DFT-PBEsol run on U3Os2NiAl3 in P-62m, #189 finished: ΔHf = -0.23 eV atom⁻¹
DFT-HSE06 run on ZnHg2SSe2 in Cmc21, #36 (remark: doubtful: it includes the strain energy of another functional's geometry) finished: ΔHf = -0.47 eV atom⁻¹
DFT-r2SCAN run on Pt2Zn in Fd-3m finished: ΔHf = -0.01 eV atom⁻¹
SCAN run on Cu2AuAl in P4/mmm, #123 (remark: doubtful: it includes the strain energy of another functional's geometry) finished: ΔHf = -0.28 eV atom⁻¹
PET-MAD-S 1.6 (machine-learned potential) run on Hf2S in P63/mmc, #194 finished: ΔHf = -1.18 eV atom⁻¹
DFT-HSE06 run on LiPt4Ni2Pd2 in Imm2, #44 finished: ΔHf = -0.31 eV atom⁻¹
DFT-r2SCAN run on ScGaO3 in P63/mmc finished: ΔHf = -2.70 eV atom⁻¹
AM05 run on wolframite-type MnMoO4 in P2/c (remark: not the ground state; doubtful: it includes the strain energy of another functional's geometry) finished: ΔHf = -1.84 eV atom⁻¹ [expt.: MnMoO4 (C2/m): formation enthalpy = -1192 kJ/mol, or -2.059 eV/atom (298 K)]
vdW-DF3-opt2 run on TiIr in Pmma, #51 (remark: doubtful: it includes the strain energy of another functional's geometry) finished: ΔHf = -0.88 eV atom⁻¹
DFT (LDA) run on Mg2C3 in C2/m, #12 finished: ΔHf = 0.27 eV atom⁻¹ [expt.: Mg2C3 (Pnnm): formation enthalpy = 79.5 kJ/mol (quoted from the NIST-JANAF tables)]
DFT-PBEsol run on W5Ag3 in Cmm2, #35 finished: ΔHf = 0.33 eV atom⁻¹
DFT-r2SCAN run on ZrSnTeS2Se in Cm, #8 (remark: doubtful: it includes the strain energy of another functional's geometry) finished: ΔHf = -0.89 eV atom⁻¹
DFT-HSE06 run on Cu3Co4Ru in Cm (remark: doubtful: it includes the strain energy of another functional's geometry) finished: ΔHf = 0.09 eV atom⁻¹
SCAN run on Cu4Ge2Se3S3 in Pm, #6 (remark: doubtful: it includes the strain energy of another functional's geometry) finished: ΔHf = -0.21 eV atom⁻¹
DFT (LDA) run on MgCd4Se5 in I-4, #82 finished: ΔHf = -0.69 eV atom⁻¹
PET-MAD-S 1.6 (machine-learned potential) run on Cu3SbTe4 in C2/m, #12 finished: ΔHf = 0.01 eV atom⁻¹
PET-MAD-S 1.6 (machine-learned potential) run on KHgCl3 in Pm-3m finished: ΔHf = -1.34 eV atom⁻¹ [expt.: KHgCl3 (phase not stated): formation enthalpy = -671.1 kJ/mol]
MACE-MPA-0 (machine-learned potential) run on HfZrVTe6 in R3, #146 (remark: doubtful: it includes the strain energy of another functional's geometry) finished: ΔHf = -0.66 eV atom⁻¹
rSCAN run on TiTaGe in P4/nmm, #129 (remark: doubtful: it includes the strain energy of another functional's geometry) finished: ΔHf = -0.49 eV atom⁻¹
DFT-r2SCAN run on AuSO4 in I-4, #82 (remark: doubtful) finished: ΔHf = -0.84 eV atom⁻¹
RPA@r2SCAN run on V2C in P-3m1, #164 finished: ΔHf = -0.50 eV atom⁻¹ [expt.: V2C (phase not stated): formation enthalpy = -147.4 kJ/mol]
PET-OMat-S (machine-learned potential) run on SiGe in P4322, #95 finished: ΔHf = 0.02 eV atom⁻¹
DFT-PBEsol run on Mn3Pd5 in P4/mmm, #123, spins ferromagnetic finished: ΔHf = -0.12 eV atom⁻¹
DFT (LDA) run on Ga3TeSe2 in C2/m, #12 (remark: doubtful: it includes the strain energy of another functional's geometry) finished: ΔHf = -0.45 eV atom⁻¹
DFT-HSE06 run on CuMn2InTe4 in I-42m, #121 finished: ΔHf = -0.58 eV atom⁻¹
DFT (LDA) run on HfMo2S8 in C2/m (remark: doubtful: it includes the strain energy of another functional's geometry) finished: ΔHf = -0.61 eV atom⁻¹
r2SCAN+rVV10 run on Cs2PbTe2 in Ibam, #72 (remark: doubtful: it includes the strain energy of another functional's geometry) finished: ΔHf = -0.96 eV atom⁻¹
DFT-PBEsol run on TiVCSi in P-3m1, #164 finished: ΔHf = -0.77 eV atom⁻¹
DFT-r2SCAN run on CrSi2 in P4/mmm, #123 (remark: not the ground state) finished: ΔHf = -0.09 eV atom⁻¹ [expt.: CrSi2 (hexagonal, P6222): formation enthalpy = -100.5 kJ/mol (298 K)]
DFT-HSE06 run on Pb3Te2Br2 in C2/m, #12 (remark: doubtful: it includes the strain energy of another functional's geometry) finished: ΔHf = -0.69 eV atom⁻¹
DFT-PBEsol run on Ni9SbSn2 in P4/mmm, #123 finished: ΔHf = -0.23 eV atom⁻¹
SevenNet-l3i5 (machine-learned potential) run on RhCo4NiGa2 in R-3m, #166 finished: ΔHf = -0.09 eV atom⁻¹